Simulation summary

1. ZnMoO4 (P2/c), P substituting for Zn, 1 in 4: HSE06 lattice constant a 4.699 Å, lattice constant b 6.478 Å, lattice constant c 4.825 Å, mean distance from the doped site to its 6 nearest neighbours 1.999 Å, change in volume per atom 10.96 %
2. PSe$_3$Sn (P2$_1$/c, monoclinic), S-on-Se substitution (site 2 of 3), 1/24 substitution: r2SCAN lattice constant a 7.188 Å, lattice constant b 7.732 Å, lattice constant c 12.12 Å, mean distance from the doped site to its nearest neighbour 2.014 Å, change in volume per atom -0.288 %
3. cubic O$_3$SrTi, W-on-Ti substitution, 1/8 substitution: r2SCAN lattice constant a 3.919 Å, mean distance from the doped site to its 6 nearest neighbours 1.935 Å, change in volume per atom 0.965 %
4. ordered In$_{0.5}$Ga$_{0.5}$P$_{0.5}$As$_{0.5}$ (P2, monoclinic): r2SCAN lattice constant a 5.766 Å, lattice constant b 5.821 Å, lattice constant c 9.100 Å
5. CMgN$_2$ (R$\bar{3}$m, rhombohedral): HSE06 lattice constant a 3.275 Å, lattice constant c 14.09 Å [expt.: a = 3.273, c = 14.128 Å (powder X-ray diffraction)]
6. HgZnSSe (Cm), N substituting for S (next to 1 Hg and 3 Zn), 1 in 9: r2SCAN lattice constant a 6.910 Å, lattice constant b 3.991 Å, lattice constant c 20.58 Å, mean distance from the doped site to its 4 nearest neighbours 2.042 Å, change in volume per atom -3.094 %
7. WIr2In (P4/mmm): r2SCAN lattice constant a 2.869 Å, lattice constant c 7.681 Å, density 17.94 g/cm³, mean distance to the nearest neighbour 2.751 Å, shortest distance between two atoms 2.712 Å
8. PSn$_3$Zr$_5$ (P6$_3$/mcm, hexagonal), As-on-P substitution, 1/4 substitution: r2SCAN lattice constant a 8.616 Å, lattice constant c 5.953 Å, mean distance from the doped site to its 6 nearest neighbours 2.680 Å, change in volume per atom 0.400 %
9. CuO$_6$OsSr$_2$ (I4/m, tetragonal): r2SCAN lattice constant a 5.322 Å, lattice constant c 8.671 Å, density 7.100 g/cm³, mean distance to the nearest neighbour 2.060 Å, shortest distance between two atoms 1.900 Å
10. Ag$_3$MnS$_4$ (I$\bar{4}$2m, tetragonal): r2SCAN lattice constant a 5.681 Å, lattice constant c 10.73 Å, density 4.862 g/cm³, mean distance to the nearest neighbour 2.292 Å, shortest distance between two atoms 2.160 Å
11. AlGaSc (P$\bar{6}$m2, hexagonal), Hf-on-Sc substitution, 1/12 substitution: r2SCAN lattice constant a 4.350 Å, lattice constant c 3.231 Å, mean distance from the doped site to its 14 nearest neighbours 3.025 Å, change in volume per atom -0.381 %
12. ordered Sn$_{0.25}$Ge$_{0.75}$ (Cmcm, orthorhombic): r2SCAN lattice constant a 8.356 Å, lattice constant b 11.84 Å, lattice constant c 4.170 Å, density 5.421 g/cm³, mean distance to the nearest neighbour 2.499 Å, shortest distance between two atoms other than H 2.459 Å
13. Fe$_4$In$_2$Ni (C2/m, monoclinic): PBEsol lattice constant a 7.231 Å, lattice constant b 4.176 Å, lattice constant c 6.665 Å, density 9.056 g/cm³, mean distance to the nearest neighbour 2.464 Å, mean distance from In to its 14 nearest neighbours 2.806 Å
14. NiSbSn (R$\bar{3}$m, rhombohedral), Pb-on-Sb substitution, 1/8 substitution: PBEsol lattice constant a 4.426 Å, lattice constant c 21.80 Å, mean distance from the doped site to its 4 nearest neighbours 2.795 Å, change in volume per atom 0.608 %
15. Ba$_3$In$_4$Ir$_4$ (I$\bar{4}$2m, tetragonal): r2SCAN lattice constant a 8.290 Å, lattice constant c 8.290 Å
16. HfRh$_9$Sc$_2$ (P4/mmm, tetragonal), Lu-on-Sc substitution, 1/8 substitution: r2SCAN lattice constant a 3.912 Å, lattice constant c 11.72 Å, mean distance from the doped site to its 12 nearest neighbours 2.803 Å, change in volume per atom 0.503 %